{"compound": "tetragonal GeIn2N4Zn", "space_group": "I-42m", "method": "r²SCAN", "compression modulus [GPa]": 158}
{"compound": "orthorhombic B6GdRuSc", "space_group": "Pbam", "method": "r²SCAN", "compression modulus [GPa]": 219}
{"compound": "W2Tc5Ge2", "space_group": "Cmcm", "method": "r²SCAN", "compression modulus [GPa]": 273}
{"compound": "orthorhombic LuSbScTe", "space_group": "Pmma", "method": "r²SCAN", "compression modulus [GPa]": 68}
{"compound": "cubic CdGa12K4P4Sb6", "space_group": "I-43m", "method": "r²SCAN", "compression modulus [GPa]": 53}
{"compound": "monoclinic N4TiZr3", "space_group": "C2/m", "method": "r²SCAN", "compression modulus [GPa]": 262}
{"compound": "cubic barium titanium oxide", "method": "r2SCAN+rVV10", "compression modulus [GPa]": 186, "measured": "bulk modulus 200 GPa (cubic perovskite)"}
{"compound": "hexagonal CaNi2Th2", "space_group": "P-6m2", "method": "r²SCAN", "compression modulus [GPa]": 36}
{"compound": "TiNi8Ga3", "space_group": "P2/m", "method": "r²SCAN", "compression modulus [GPa]": 196}
{"compound": "CoNi3Be5", "space_group": "P3m1", "method": "r²SCAN", "compression modulus [GPa]": 192}
{"compound": "orthorhombic Mn2Pd5Sn", "space_group": "Pbam", "method": "r²SCAN", "compression modulus [GPa]": 150}
{"compound": "monoclinic GaNa3O4V2", "space_group": "C2/m", "method": "r²SCAN", "compression modulus [GPa]": 84}
{"compound": "trigonal AsSbSeTe2", "space_group": "P3m1", "method": "r2SCAN+rVV10", "compression modulus [GPa]": 34}
{"compound": "trigonal CaH2O2S2Sn", "space_group": "P-3m1", "method": "r2SCAN+rVV10", "compression modulus [GPa]": 32}
{"compound": "Na4Tl4Al6Si6O24BrF", "space_group": "P2", "method": "r²SCAN", "compression modulus [GPa]": 56}
{"compound": "wurtzite-derived cadmium tin nitride", "method": "r2SCAN+rVV10", "compression modulus [GPa]": 136}
{"compound": "orthorhombic Ti2O3 (titanium sesquioxide)", "space_group": "Immm", "method": "r²SCAN", "compression modulus [GPa]": 194, "measured": "Ti2O3 (R-3c): bulk modulus 206 GPa (powder, synchrotron X-ray diffraction in a diamond anvil cell)"}
{"compound": "rhombohedral Al4C7Si4", "space_group": "R-3m", "method": "r²SCAN", "compression modulus [GPa]": 196}
{"compound": "monoclinic InS (indium(II) sulfide)", "space_group": "C2/m", "method": "r²SCAN", "compression modulus [GPa]": 19}
{"compound": "cubic CuNi6O8", "space_group": "Fm-3m", "method": "r²SCAN", "compression modulus [GPa]": 190}
{"compound": "ZnInN2", "space_group": "I-42d", "method": "r2SCAN+rVV10", "compression modulus [GPa]": 143}
{"compound": "hexagonal Ba2C12HF", "space_group": "P-6m2", "method": "r²SCAN", "compression modulus [GPa]": 139}
{"compound": "rhombohedral Ca3Se2Te3Y2", "space_group": "R3m", "method": "r2SCAN+rVV10", "compression modulus [GPa]": 56}
{"compound": "orthorhombic Cu10Hf7", "space_group": "Cmce", "method": "r²SCAN", "compression modulus [GPa]": 147}